Simulation summary

DFT-r2SCAN run on AlC2Mo3 (P63/mmc) finished: lattice constant a = 3.049 Å, lattice constant c = 18.51 Å, density = 7.552 g/cm³, mean distance to the nearest neighbour = 2.227 Å, shortest distance from Mo to its first shell of neighbours = 2.089 Å, longest distance from Mo to its first shell of neighbours = 2.191 Å
rev-vdW-DF2 run on BN2Sb (P-3m1) finished: lattice constant a = 2.861 Å, lattice constant c = 15.85 Å, density = 4.745 g/cm³, mean distance to the nearest neighbour = 1.843 Å
DFT-r2SCAN run on PbAl2ZrO6 (I-42m), at 15 GPa finished: lattice constant a = 5.096 Å, lattice constant c = 7.473 Å, density = 7.672 g/cm³, mean distance to the nearest neighbour = 1.958 Å, shortest distance from Zr to its first shell of neighbours = 2.111 Å, longest distance from Zr to its first shell of neighbours = 2.111 Å
DFT-PBEsol run on GeSiSn (C2/m), -0.5% biaxial strain in the (001) plane finished: lattice constant a = 13.72 Å, lattice constant b = 4.097 Å, lattice constant c = 5.909 Å, density = 4.839 g/cm³, mean distance to the nearest neighbour = 2.458 Å, shortest distance from Si to its first shell of neighbours = 2.342 Å
DFT-PBE run on ordered WGe0.6Si1.4 (Fmm2), +1% uniaxial strain along [100] finished: lattice constant a = 4.664 Å, lattice constant b = 23.07 Å, lattice constant c = 7.977 Å, density = 10.32 g/cm³, mean distance to the nearest neighbour = 2.616 Å, shortest distance from Ge to its first shell of neighbours = 2.610 Å
DFT-PBE run on eta-Hf3N2 (R-3m), +1% uniaxial strain along [0001] finished: lattice constant a = 3.211 Å, lattice constant c = 23.57 Å, density = 13.34 g/cm³, mean distance to the nearest neighbour = 2.275 Å, shortest distance from N to its first shell of neighbours = 2.262 Å, longest distance from N to its first shell of neighbours = 2.295 Å; vs experiment: unstrained Hf3N2 (ε, R-3m): a = 3.206, c = 23.26 Å (X-ray powder diffraction)
DFT-PBEsol run on CuPt7 (Fm-3m) finished: lattice constant a = 7.768 Å, density = 20.25 g/cm³, mean distance to the nearest neighbour = 2.746 Å, shortest distance from Pt to its first shell of neighbours = 2.746 Å, longest distance from Pt to its first shell of neighbours = 2.746 Å; vs experiment: a = 7.789 Å (kitagohaite, Ca7Ge type, powder XRD), density 19.958 g/cm³ (kitagohaite, Ca7Ge type, calculated from X-ray cell)
DFT-PBE run on AlO2Rb (Pna21), -2% biaxial strain in the (001) plane finished: lattice constant a = 5.575 Å, lattice constant b = 7.800 Å, lattice constant c = 5.813 Å, density = 3.796 g/cm³, mean distance to the nearest neighbour = 2.027 Å, shortest distance from Rb to its first shell of neighbours = 2.817 Å
DFT-r2SCAN run on AsLuO6Pb2 (P4/mmm), at 10 GPa finished: lattice constant a = 4.075 Å, lattice constant c = 7.671 Å, density = 9.910 g/cm³, mean distance to the nearest neighbour = 2.078 Å, shortest distance from O to its first shell of neighbours = 1.690 Å, longest distance from O to its first shell of neighbours = 2.038 Å
DFT-PBE run on ordered Sn0.5Ge0.5 (P63mc) finished: lattice constant a = 4.388 Å, lattice constant c = 7.193 Å, density = 5.299 g/cm³, mean distance to the nearest neighbour = 2.687 Å, shortest distance from Ge to its first shell of neighbours = 2.687 Å, longest distance from Ge to its first shell of neighbours = 2.701 Å
PBE+U run on O7PbV3 (P21/m) finished: lattice constant a = 6.572 Å, lattice constant b = 3.842 Å, lattice constant c = 10.97 Å, β of the conventional cell = 98.90 °
DFT-PBE run on MoN7W6 (Cm), +0.5% uniaxial strain along [010] finished: lattice constant a = 7.620 Å, lattice constant b = 2.882 Å, lattice constant c = 13.19 Å, density = 14.87 g/cm³, mean distance to the nearest neighbour = 2.179 Å, shortest distance from N to its first shell of neighbours = 2.148 Å
DFT-PBEsol run on GeSi2 (P3m1), -3% uniaxial strain along [0001] finished: lattice constant a = 3.925 Å, lattice constant c = 9.262 Å, density = 3.462 g/cm³, mean distance to the nearest neighbour = 2.350 Å, shortest distance from Ge to its first shell of neighbours = 2.364 Å, longest distance from Ge to its first shell of neighbours = 2.389 Å
DFT-PBEsol run on perovskite MoO3Sr (Pm-3m) finished: lattice constant a = 3.948 Å, density = 6.250 g/cm³, mean distance to the nearest neighbour = 2.137 Å; vs experiment: a = 3.975 Å (perovskite), density 6.12 g/cm³ (perovskite, from unit-cell volume)
DFT-PBE run on CaSb2Zn2 (P-3m1), at 6 GPa finished: lattice constant a = 4.352 Å, lattice constant c = 7.157 Å, density = 5.861 g/cm³, mean distance to the nearest neighbour = 2.738 Å, shortest distance from Zn to its first shell of neighbours = 2.651 Å, longest distance from Zn to its first shell of neighbours = 2.730 Å; vs experiment: CaSb2Zn2 (trigonal CaAl2Si2 type, P-3m1) at ambient pressure: a = 4.434, c = 7.449 Å (173 K, single crystal x-ray diffraction)
DFT-PBEsol run on L11 CuPt, at 3 GPa finished: lattice constant a = 2.685 Å, lattice constant c = 12.71 Å, density = 16.23 g/cm³, mean distance to the nearest neighbour = 2.625 Å, shortest distance from Pt to its first shell of neighbours = 2.625 Å, longest distance from Pt to its first shell of neighbours = 2.685 Å; vs experiment: CuPt (L1_1 (rhombohedral, ordered), R-3m) at ambient pressure: a = 2.7, c = 12.9 Å; CuPt (hongshiite, R-3m) at ambient pressure: density 15.75 g/cm³